Simulation summary

compound	symmetry	method	remark	result	expt.
CuHfIrTi	F4̄3m, no. 216	r²SCAN	-	nearest neighbours (Hf–Cu) 2.75 Å; nearest neighbours (Hf–Ir) 2.75 Å; nearest neighbours (Ti–Ir) 2.75 Å	-
O₆PtSr₂Zn	I4/m, no. 87	r²SCAN	-	quadrupole coupling size (Zn) 6.40 MHz; highest NQR line (Zn) 1.92 MHz	-
CMn₃Sn	Pm3̄m, no. 221	r²SCAN	-	largest spin moment within a sphere 3.04 μB	ordered moment 2.5 μB (cubic antiperovskite, for Mn, 6 K, neutron powder diffraction)
La₄SSe₂Sn	Imma, no. 74	r2SCAN+rVV10	-	resistivity times mean free path along worst axis 32.6 ×10⁻¹⁶ Ω m²	-
InLa₂Pd	P4/mmm, no. 123	r²SCAN	metallic, and in good metals electrons carry most of the heat	bulk over shear modulus 3.47; longitudinal sound speed 3.30 km/s; transverse sound speed 1.51 km/s; mean sound speed 1.70 km/s; Debye temperature 167 K; minimum lattice thermal conductivity 0.38 W/(m K)	-
AcAs₂KLi₂	P3̄m1, no. 164	r2SCAN+rVV10 shifted to the HSE06 gap	-	refractive index at long wavelengths 2.81; electronic permittivity 7.91; refractive index at 589 nm 3.96; birefringence at long wavelengths 0.028; birefringence at 589 nm 0.275; onset of direct absorption at 1 per μm 1.96 eV	-
Hf₃Pd₄Zn₄	Immm, no. 71	r²SCAN	-	calculated band gap with spin-orbit coupling 0.00 eV	-
Ga₄Sn₄Sr	P4₂/nmc, no. 137	r²SCAN	-	interband ε2 (3 eV) 12; interband ε2 (5 eV) 3.2	-
FP₂Sr₃	C2/c, no. 15	r2SCAN+rVV10 shifted to the HSE06 gap	-	refractive index at long wavelengths 2.42; electronic permittivity 5.88; refractive index at 589 nm 2.75; birefringence at long wavelengths 0.179; birefringence at 589 nm 0.286; onset of direct absorption at 1 per μm 2.23 eV	-
AlMgZr₆	P4/mmm, no. 123	r²SCAN	-	elastic constant (C11) 140 GPa; elastic constant (C12) 66.3 GPa; elastic constant (C13) 68.1 GPa; elastic constant (C33) 137 GPa; elastic constant (C44) 65.5 GPa; elastic constant (C66) 64.0 GPa	-
Hf₃Zn₂	P4/mmm, no. 123	r²SCAN	-	states at the Fermi level per eV per atom of its element (Hf 5d) 0.63; states at the Fermi level per eV per atom of its element (Zn 3d) 0.010	-
Cu₉GaZn₂	P4/mmm, no. 123	r²SCAN	-	calculated band gap 0.00 eV	-